We ran LDA on In2GaTe4 (space group P3m1) and found that its formation energy per atom is -0.2 eV per atom.

When Mo2NbTaS8 (space group #44) (+2% biaxial strain in the (010) plane, other dimensions held) is calculated with rev-vdW-DF2, the calculated E_gap is 0.0 eV.

When SnSi2 (space group P3m1) (-3.6% biaxial strain in the (0001) plane) is calculated with PBE, the mean density of states in a window of roughly ±0.4 eV centred on EF is 0.254 states/eV per atom and the average in-plane stress (σxx + σyy)/2 (tensile > 0) is -4.874 GPa.

When Ga5PAs4 (space group I-4m2) is calculated with PBE, the CBM effective mass is 0.03 mₑ.

We ran PBEsol on Ta3NbO10 (space group Amm2) and found that its volume per atom is 17 Å³ per atom.

We ran PBEsol on Ga2InScO6 (space group #8) and found that its volume per atom is 12 Å³ per atom.

We ran SevenNet-l3i5 (machine-learned potential) on Zr2CN (space group #166) and found that its lowest optical-branch frequency at the BZ center (negative for an imaginary mode) is 140.8 cm-1.

We ran PBEsol on TaZrCaKO6 (space group #216) and found that its density is 5.593 g cm⁻³, its mean NN distance is 2.165 angstrom, its lattice parameter a is 8.099 angstrom and its average of the 6 shortest interatomic distances from the Ta site is 1.979 angstrom.

When VCu3KS4 (space group #215) is calculated with revPBE, the volume per atom is 23 Å³ per atom.

When Pb3S2Se (space group #164) is calculated with PBEsol0, the calculated E_gap is 1.3 eV.

We ran LDA on HAlO2 (space group #31) and found that its CBM effective mass is 0.41 mₑ.

We ran PBE on a freestanding sheet of GaIn3Se3S and found that its CBM effective mass is 0.18 mₑ.

When B3 aluminum antimonide (+0.8% biaxial strain in the (001) plane) is calculated with PBEsol+D3(BJ)-ATM, the volume per atom is 29 Å³ per atom. Experimentally, unstrained AlSb (F-43m) has a volume of 28.86 Å³/atom (diffraction).

When SnTiO4 (space group #30) (-1.6% uniaxial strain along [010]) is calculated with HSE03, the calculated E_gap is 4.2 eV.

We ran PBEsol on Ge3Si (space group #115) and found that its lattice parameter a is 3.974 angstrom, its cell length c is 11.24 angstrom, its density is 4.603 g cm⁻³ and its mean NN distance is 2.428 angstrom.

When Mg2CdGe3O6 (space group Cm) (at 6 GPa) is calculated with PET-OMAD-S (machine-learned potential), the volume per atom is 12 Å³ per atom.

When Sr3PSb (space group #25) is calculated with PET-OMAD-S (machine-learned potential), the volume per atom is 40 Å³ per atom.

When CuCrP2S6 (space group C2) is calculated with rev-vdW-DF2, the net magnetization is 0.3 μB per atom.

When Rb2Fe2Zn4O7 (space group P42/mnm) is calculated with PBE+U, the calculated k-mesh bandgap (can be wider than the actual bandgap, values under 0.1 eV given as 0) is 1.12 eV.

We ran PBEsol on AlGa2N2Sb (space group #156) and found that its mean density of states in a window of roughly ±0.2 eV centred on EF is 0.204 states/eV per atom.

We ran HSE06@PBE on AlGaO3 (space group #160) and found that its calculated Eg^dir is 3.645 eV. As measured, AlGaO3 (alloy, R-3c) has a band gap of 6.45 eV (film, XPS energy-loss onset).

We ran r²SCAN on Zn3Mg2O5 (space group #160) and found that its calculated E_gap is 1.7 eV. In experiments on Zn0.6Mg0.4O (alloy, wurtzite, P63mc), the optical gap is 4.35 eV (film, 298 K, direct-gap plot, excitonic edge, barrier layer, optical transmittance).

We ran rVV10 on H2NiO2 (space group #12) and found that its average of the 6 shortest interatomic distances from the Ni site is 2.095 angstrom.

We ran PET-MAD-S 1.6 (machine-learned potential) on Zr2GaBi (space group Amm2) and found that its volume per atom is 22 Å³ per atom.

When GaScN2 (space group #166) is calculated with PET-OMAD-S+D3(BJ) (machine-learned potential), the G_Hill is 108.7 GPa, the polycrystalline Young's modulus (Hill) is 280.7 GPa, the c11 is 435.5 GPa, the c12 is 147.0 GPa, the c13 is 110.9 GPa and the c33 is 411.3 GPa.

When W2Nb2C3N (space group #42) is calculated with PBE, the formation energy per atom is -0.4 eV per atom.

We ran GLLB-SC on Al3PAs2 (space group #156) (+1.5% shear strain between [11-20] and [0001]) (remark: doubtful) and found that its CBM effective mass is 0.34 mₑ.

We ran PET-OMat-S (machine-learned potential) on Cu2AgRh (space group #25) and found that its volume per atom is 14 Å³ per atom.

We ran PET-MAD-S 1.6 (machine-learned potential) on Ti2Nb2CN3 (space group I4/mmm) and found that its volume per atom is 10 Å³ per atom.

When gallium nitride (space group #187) is calculated with PBE, the mean density of states in a window of roughly ±0.2 eV centred on EF is 0.269 states/eV per atom, the mean Fermi velocity ⟨vF⟩ is 4.972 10⁵ m/s and the relative energy vs. the wurtzite polymorph is 949.3 meV atom⁻¹.

When Ni2TiSrSb2 (space group #160) is calculated with PET-OMat-S (machine-learned potential), the formation energy per atom is -0.6 eV per atom.

We ran rSCAN on a freestanding sheet of molybdenum diselenide and found that its calculated E_gap is 0.0 eV.